* ZrNi$_{6}$Al (P4/mmm), at 4 gigapascals: EAM (force field) (remark: without LO-TO splitting) top zone-centre optical mode 342 cm^-1
* alpha-quartz germanium oxide, +0.8% axial strain in the [1-100] direction: r²SCAN average strain perpendicular to the loading direction -0.194 %
* Mn$_{3}$PtN (P-4m2): rev-vdW-DF2 net spin moment 0.0 μB/atom
* NbPt2Ni (I-4m2): PBEsol volume 14 A^3/atom
* B2 PdCu (Pm-3m): rSCAN mean Fermi speed 3.420 10⁵ m/s
* PdNi2InSb (P3m1), at 2.5 GPa: HSE06 average DOS within approximately ±0.2 eV of the Fermi level 0.372 states/eV per atom
* CrGeF$_{6}$ (P-1), using the CuGeF$_{6}$ cell parameters: r2SCAN-L largest atomic spin magnetic moment 3.680 μ_B
* WSeCl$_{4}$ (P-1): LDA (remark: doubtful: it includes the strain energy of another functional's geometry) ΔE$_{f}$ -0.9 eV/atom
* hexagonal yttrium indium oxide (P6$_{3}$cm): r²SCAN volume 14 A^3/atom; vs lab value: volume 13.86 Å³/atom (diffraction)
* Cd$_{2}$HgZn$_{3}$Se$_{6}$ (P3m1): EV93 m$_{e}$* 0.11 m0
* Zr$_{2}$TiNi (P4/mmm): PBEsol θ$_{D}$^el 323.0 K
* Fr$_{2}$RhF$_{5}$ (P4/mmm): PBEsol net spin moment 0.0 μB/atom
* clausthalite (lead(II) selenide), biaxial ε$_{∥}$ = +1.2%, (110) plane: PBEsol lowest zone-centre optic mode frequency (negative when imaginary) 32.30 cm^-1
* NbV$_{3}$C$_{4}$ (Pmmm): r²SCAN density 6.375 g/cm^3, ⟨d$_{NN}$⟩ 2.085 Å, cell parameter a 3.005 Å, b-axis length 4.244 Å, lattice constant c 6.001 Å, ⟨d⟩ from the V site to its 6 NNs 2.111 Å
* ScAgSe$_{2}$ (C2/m): PBEsol (remark: doubtful) static relative permittivity 20
* TaGaSeCl$_{4}$ (C2), -3% axial strain in the [100] direction: r2SCAN+rVV10 volume 26 A^3/atom
* Ti$_{3}$O (R-3c): PBEsol+DMFT calculated E$_{gap}$ 0.0 eV
* HfZrPt$_{2}$Se$_{4}$Te$_{4}$ (Cm): r²SCAN (remark: doubtful: it includes the strain energy of another functional's geometry) ΔE$_{f}$ -0.8 eV/atom
* BaMgS$_{2}$O$_{8}$ (R-3), under biaxial strain of +2.4% in the (10-10) plane, other dimensions fixed: SevenNet-0+D3(BJ) (machine-learned potential) strain energy 5.417 meV per atom, average in-plane stress (tensile positive) 2.650 GPa
* La6Sc2SO (Fm-3m): LDA (remark: doubtful: the cell and its end members may not have kept one structure) energy of mixing ΔE$_{mix}$ (reference states: La$_{3}$ScO and La$_{3}$ScS, both in space group Pm-3m) -8.472 meV per atom
* TaW$_{2}$N$_{3}$ (P31m): PET-OMAD-S (machine-learned potential) bulk modulus K 275 GPa
* CdGePAs (I2$_{1}$2$_{1}$2$_{1}$): B3PW91 calculated min. direct gap 1.323 eV
* Cu$_{2}$HgSiSSe$_{3}$ (Cm): PET-OMAD-S (machine-learned potential) Voigt–Reuss–Hill shear modulus 23.15 GPa, Hill-averaged Young's modulus 62.47 GPa, Hill-averaged Poisson ratio 0.349, longitudinal wave speed c$_{L}$ in a polycrystal 4.035 km s⁻¹, shear sound speed (polycrystalline) 1.943 km s⁻¹, θ$_{D}$^el 235.2 K
* Cd$_{3}$In$_{2}$GaBi$_{3}$S$_{3}$ (Cm): PBEsol ΔE$_{f}$ -0.2 eV/atom
* WO3 (P4/nmm): r2SCAN0 calculated min. direct gap 2.792 eV; vs lab value: WO3 (P21/c): smallest direct gap 3.5 eV (direct optical gap, photoelectrochemical)
* Na2AcYS4 (P2/m), at 6 GPa: HSE06 calculated E$_{gap}$ 3.1 eV
* NbGa (Cmcm): r2SCAN+SOC volume 16 A^3/atom
* YAuOS (R-3m): GAM volume 18 A^3/atom
* WAl$_{5}$ (R32): MACE-MPA-0 (machine-learned potential) ΔE$_{f}$ -0.2 eV/atom
* Hg$_{3}$SSe$_{2}$ (Cmc2$_{1}$): PBEsol volume 28 A^3/atom
* NaBaBi (P4/nmm): HSE06 calculated E$_{gap}$ 0.8 eV
* LaNi4Zn (Cmmm): r²SCAN average DOS within approximately ±0.2 eV of the Fermi level 0.625 states/eV per atom